Computed values

Compound, Space group, Theory, Bulk modulus K [GPa], experimental value
MnFeNi2, Pmmm, MEAM (force field), 173, -
RuCo2Si6, #164, PET-OMat-S (machine-learned potential), 153, -
rock-salt ZnO, -, GGA-PBEsol, 189, "bulk modulus 202.5 GPa (powder, 300 K, high-pressure X-ray diffraction)"
ZrMgCSe, #156, PET-OMAD-S+D3(BJ) (machine-learned potential), 50, -
rock-salt GeS, -, PET-OMAD-S (machine-learned potential), 70, "GeS (alpha-SnS type, Pnma): bulk modulus 40.7 GPa"
Fe3Ni3Se4, Cm, PET-OMat-S (machine-learned potential), 81, -
ordered HgS0.6Te0.4, #119, PET-OMat-S (machine-learned potential), 42, -
Ni2CoRuSi8, #166, MACE-MPA-0 (machine-learned potential), 168, -
zinc-blende GaAs, -, PBE+D3, 67, bulk modulus 77 GPa (zincblende)
ordered Cd0.5Zn0.5Ga2O4, #216, GFN1-xTB (tight binding), 87, -
Re3Bi2S3, P-62m, PET-OMAD-S (machine-learned potential), 108, -
SnSb7, #160, DFT-LDA, 47, -